Simulation summary

[r²SCAN0] vacancy-ordered double perovskite Rb2SnCl6 (space group Fm-3m): theoretical energy band gap = 4.87 eV; vs lab value: optical gap 4.42 eV (powder, diffuse reflectance)
[LDA] L21 CrMn2Al: theoretical energy band gap = 0.00 eV
[WC] GaIn3O6 (space group R3), on the lattice of ScIn3O6: theoretical energy band gap = 0.68 eV
[HSE06] AlSb (aluminum antimonide) (space group Cm), starting from the P1 structure: theoretical energy band gap = 0.00 eV; vs lab value: AlSb (phase not stated): band gap 1.6 eV (indirect, approximate absorption edge, optical absorption)
[GFN1-xTB (tight binding)] SnSi3C2Ge2 (space group Pm) (remark: doubtful: it relaxed to a cell whose proportions differ from the given one's by over 8%): theoretical energy band gap = 0.00 eV
[GW (G0W0@PBE)] NaGaH4 (sodium gallium hydride) (space group P42/nmc): theoretical energy band gap = 5.96 eV
[GGA-PBEsol] SrCd2As2 (strontium cadmium arsenide) (space group P-3m1): theoretical energy band gap = 0.19 eV
[GGA-PBE] Cd8Se5Te3 (space group P3m1): theoretical energy band gap = 0.26 eV
[LDA] CoSi (cobalt silicide) (space group Pm-3m), cell parameters taken from RuSi: theoretical energy band gap = 0.00 eV
[r²SCAN] MoWS4 (molybdenum tungsten sulfide) (space group P-6m2), (0001) biaxial strain, ε = -1%: theoretical energy band gap = 0.93 eV; vs lab value: unstrained MoWS4 (alloy, P63/mmc): band gap 1.4 eV (photoluminescence at ambient conditions)
[r²SCAN] BaSrRu2O6 (barium strontium ruthenium oxide) (space group Fm-3m): theoretical energy band gap = 0.00 eV
[PBE0] ZnO (space group P42/mnm): theoretical energy band gap = 3.17 eV; vs lab value: ZnO (P63mc): band gap 3.35 eV (300 K)
[r²SCAN] CuPt-ordered Ga2PAs (space group R3m), ε = +2.4% along [0001], all other strain components zero: theoretical energy band gap = 0.98 eV; vs lab value: unstrained Ga2PAs (alloy, F-43m): band gap 2.0 eV (300 K)
[GGA-PBEsol] Si6Ge5Sn (space group Cm), applied [010]–[100] shear of +4.5% (remark: doubtful: the gap is so narrow that the bands may be crossed or inverted): theoretical energy band gap = 0.10 eV
[PBE0@PBE] LN-type ZnSnO3, +2% axial strain in the [11-20] direction: theoretical energy band gap = 3.69 eV; vs lab value: unstrained ZnSnO3 (R3c): band gap 3.4 eV
[HSE06@PBE] MgCd2HgTe4 (magnesium cadmium mercury telluride) (space group Cm): theoretical energy band gap = 1.32 eV
[AM05] KLaRu2O6 (potassium lanthanum ruthenium oxide) (space group P4/mmm), applied [110]–[001] shear of +1.2%: theoretical energy band gap = 0.00 eV
[LAK] Al3B3N5As (space group Amm2): theoretical energy band gap = 0.00 eV
[GW (G0W0@PBE)] BeLa3PS4 (space group P-43m): theoretical energy band gap = 2.30 eV
[HSE06@PBE] In2GaAlS6 (indium gallium aluminum sulfide) (space group P-6m2): theoretical energy band gap = 1.29 eV
[optB88-vdW] hcp Li (space group P63/mmc), ε = +2% along [11-20], all other strain components zero: theoretical energy band gap = 0.00 eV; vs lab value: unstrained Li (bcc, Im-3m): band gap 0 eV (a metal, no gap)
[vdW-DF2] SnPI (space group P3m1): theoretical energy band gap = 0.00 eV
[GW (G0W0@PBE)] GeSi3 (space group R3m), at 2 gigapascals: theoretical energy band gap = 1.00 eV
[GGA-PBEsol] HfNi12Ga3 (space group P4/mmm): theoretical energy band gap = 0.00 eV
[GGA-PBE] HgSiN2 (space group P3m1), at 5 gigapascals: theoretical energy band gap = 0.00 eV
[HSE06@PBE] Ga5Al3Se8 (gallium aluminum selenide) (space group P3m1), (0001) biaxial strain, ε = -1%: theoretical energy band gap = 1.81 eV
[HSE06@PBE] Sn2STe, sheet, biaxial in-plane strain ε = +4%: theoretical energy band gap = 1.10 eV
[GGA-PBEsol] InGaAlSb3 (indium gallium aluminum antimonide) (space group P3m1), (0001) biaxial strain, ε = -3.6% (remark: doubtful: the gap is so narrow that the bands may be crossed or inverted): theoretical energy band gap = 0.03 eV
[GGA-PBE] HfZrGe2O8 (space group I-4): theoretical energy band gap = 3.91 eV
[GW (G0W0@PBE)] TlGaS2 (space group I4/mcm), on the lattice of TlGaSe2: theoretical energy band gap = 1.65 eV; vs lab value: unstrained TlGaS2 (monoclinic layered, C2/c): band gap 2.46 eV (300 K)
[GGA-PBE] CdTeMoO6, sheet, biaxial in-plane strain ε = +0.5%: theoretical energy band gap = 3.16 eV
[AM05] rock-salt LaSb (space group Fm-3m): theoretical energy band gap = 0.00 eV; vs lab value: band gap 0 eV (NaCl type, a metal, no gap)